Computed values

At the MVS level, alpha-SnO (P4/nmm) shows a density of states within about 0.2 eV of the Fermi level of 0.044 states/eV per atom.

At the RPA@r2SCAN level, cubic NbIrPb (F-43m, cubic) shows an energy of formation of -0.23 eV/atom.

According to MS0, tetragonal La2NBi (P4/nmm, tetragonal) (remark: doubtful: it includes the strain energy of another functional's geometry) has an energy of formation of -1.37 eV/atom.

According to DFT-PBEsol, Ta5W4Mo (P4/mmm) (+1.5% uniaxial strain along [110]) has a volume of 16.5 Å³/atom.

At the DFT (r2SCAN) level, Ta3ZnN (Cmcm) (at 2 GPa) shows a lattice constant a of 3.159 Å, a lattice constant b of 10.72 Å, a lattice constant c of 8.286 Å, a density of 14.72 g/cm³, a mean distance to the nearest neighbour of 2.253 Å and a shortest distance from Zn to its first shell of neighbours of 2.618 Å.

At the HISS level, CoC4N2H4Br2 (Cmmm) (on the lattice of CoC4N2H4Cl2) shows a largest spin moment on one atom of 0.887 μB.

At the OFR2 level, Ge10Sn3SiC2 (Cm) shows a computed band gap of 0.00 eV.

At the rev-vdW-DF2 level, MgCuO2 (I4mm) shows an energy of formation of -1.56 eV/atom.

Experiment gives unstrained Na2Ba2UO2S4 (P-1) a volume of 22.92 Å³/atom (100 K, diffraction). According to PET-MAD-S 1.6 (machine-learned potential), triclinic Na2Ba2UO2S4 (P-1, triclinic) (uniaxially strained by +3.6% along [001]) has a volume of 23.7 Å³/atom.

According to DFT-PBEsol, tetragonal Sc2CrPt9 (P4/mmm, tetragonal) has a net moment of 0.18 μB/atom.

According to B1WC, tetragonal Ca2AgCuS2F2 (P-4m2, tetragonal) (in the Sr2AgCuS2F2 lattice) has a computed smallest direct gap of 2.013 eV and a median energy of the optical transitions of 6.703 eV.

At the DFT (LDA) level, triclinic C22H24Te4 (P-1, triclinic) (remark: doubtful: it includes the strain energy of another functional's geometry) shows an energy of formation of 0.03 eV/atom.